DFT results

orthorhombic Y$_2$SiGe$_3$ (C222$_1$); PET-OMAD-S (machine-learned potential); Hill shear modulus: 23.64 GPa; polycrystalline Young's modulus (Hill): 64.41 GPa; maximum zone-centre phonon frequency ω$_{max}$ of the modelled cell: 345.2 cm^-1; formation energy referenced to the I41/amd phases of YSi$_2$ and YGe$_2$: 8.252 meV atom⁻¹; Hill-averaged Poisson ratio: 0.362; longitudinal sound velocity v$_l$ (polycrystalline): 4.378 km s⁻¹
cubic CrMn$_2$Ga (Fm-3m), +2.4% biaxial strain in the (001) plane; BLYP; mean density of states in a window of roughly ±0.2 eV centred on E$_F$: 0.996 states/eV per atom; average Fermi velocity: 2.639 10⁵ m/s; spin polarization P close to the Fermi level: -37.28 %; max. atomic spin moment m$_s$: 3.359 μ_B
rhombohedral Ga$_4$Al$_3$PAs$_6$ (R3m), -1.5% uniaxial strain along [0001]; optB86b-vdW; calculated direct band gap: 0.848 eV
anatase-type TaNO, +1.5% biaxial strain in the (001) plane; B3LYP; calculated direct band gap: 2.880 eV [experiment: unstrained TaNO (C2/m): smallest direct gap = 2.59 eV (powder, optical)]
cubic Y$_3$AlC (Pm-3m); r2SCAN; unit-cell parameter a: 4.887 Å; crystallographic density D$_x$: 4.349 g/cm3; average nearest-neighbour interatomic distance: 2.646 Å; mean interatomic distance between yttrium and its 2 nearest neighbouring atoms: 2.444 Å [experiment: a = 4.89 Å (perovskite)]
monoclinic La$_4$NiPt$_3$Zn$_2$ (Cm); AM05 (remark: doubtful: it includes the strain energy of another functional's geometry); formation energy from the elements: -0.75 eV per atom
Ca2La2O2S3 (C2/m); HISS; calculated VBM–CBM gap: 3.51 eV
hexagonal Ti$_4$GeC$_2$P (P-6m2); r2SCAN-L (remark: doubtful: the average over energy may be far from the value at the Fermi level itself, and can even change the other way); mean density of states in a window of roughly ±0.2 eV centred on E$_F$: 0.405 states/eV per atom
rhombohedral Al$_5$N$_2$AsSb$_2$ (R3m); HSE06; average volume per atom: 18.3 A^3/atom
tetragonal Y$_2$NiGa (P4/mmm); LDA; formation energy from the elements: -0.51 eV per atom
tetragonal Sc$_3$TiRh$_2$ (P4mm); optB88-vdW; average volume per atom: 18.3 A^3/atom
Al2Te3 (Imm2); r2SCAN; calculated VBM–CBM gap: 1.40 eV [experiment: Al2Te3 (phase not stated): band gap = 2.4 eV]
In3GaBNP4 (Cm); HSE06; formation energy from the elements: -0.14 eV per atom
orthorhombic Ta$_4$NbMo$_2$ (Cmmm); HSE06; formation energy from the elements: -0.01 eV per atom
Co3Ga2Ge (Cmmm); PBEsol+SOC; mean density of states in a window of roughly ±0.2 eV centred on E$_F$: 0.498 states/eV per atom; max. atomic spin moment m$_s$: 0.526 μ_B; magnitude of the largest atomic orbital magnetic moment: 0.024 μ_B
MoC (Cmcm), at 8 GPa; HSE06; calculated VBM–CBM gap: 0.00 eV [experiment: MoC (NaCl type, Fm-3m) at ambient pressure: band gap = 0 eV (a metal, no gap)]